formula  space group  case  theory  remark  result  experimental value
rhombohedral Mg3BeS2Se2  R3m  -  SG4  -  mean electronic relative permittivity 4.809; long-wavelength refractive index (mean over directions) 2.193; birefringence (extraordinary less ordinary index) -0.034  -
trigonal Pb2SiGeC2  P3m1  -  PET-MAD-S 1.6 (machine-learned potential)  -  formation energy 0.83 eV per atom  -
orthorhombic Pd4La2Mg3Li  C222  -  PET-MAD-S 1.6 (machine-learned potential)  -  transverse speed of sound in a polycrystal 1.831 km/s; elastic Debye temperature 222.8 K  -
monoclinic BiPS2I2  Pm  -  N12  -  electron effective mass 0.32 electron masses  -
cubic VAu3Se4  P-43m  -  SCAN  -  formation energy -0.30 eV per atom  -
orthorhombic Zr4Sn3HfN2  Fmmm  -  r²SCAN+SOC  -  formation energy -0.43 eV per atom  -
orthorhombic ZnCd3S2Te2  Pmm2  -  optB88-vdW  -  volume 29.3 Å³ per atom  -
tetragonal Ag2InAu  P4/mmm  -  r2SCAN meta-GGA  doubtful  mean Fermi velocity 10.15 10⁵ m/s  -
MgAu2Al  Fm-3m  -  r2SCAN meta-GGA  -  density of states within about 0.2 eV of the Fermi level 0.252 states/eV per atom; mean Fermi velocity 13.62 10⁵ m/s; Drude plasma energy (mean over directions) 8.600 eV; resistivity times mean free path, ρλ (mean over directions) 9.216 10⁻¹⁶ Ω m²  -
monoclinic RhTeS2  C2/m  (001) plane strained biaxially by +2.4%, remaining dimensions unchanged  DFT (PBEsol)  -  density of states within about 0.2 eV of the Fermi level 0.335 states/eV per atom; mean Fermi velocity 5.594 10⁵ m/s; energy relative to the unstrained cell 14.74 meV/atom; mean in-plane stress, positive in tension 4.533 GPa  -
ZrVSe2Te2  P3m1  -  DFT-LDA  -  magnetic moment 0.14 μB per atom  -
hexagonal AlZn2Sc3Mg3  P-62m  -  DFT (PBEsol)  without LO-TO splitting  highest zone-center phonon 331 cm⁻¹  -
Sc3Ru2Si  P4/mmm  -  r2SCAN meta-GGA  -  formation energy -0.70 eV per atom  -
rhombohedral H4PbNCl3  R3  -  DFT (PBEsol)  -  elastic Debye temperature 180.6 K  -
chalcopyrite MgSiP2  I-42d  -  HSE06 hybrid DFT  -  volume 20.7 Å³ per atom  volume 20.65 Å³/atom (diffraction)
cubic RuYKH6  F-43m  -  DFT (PBEsol)  without LO-TO splitting  highest zone-center phonon 1794 cm⁻¹  -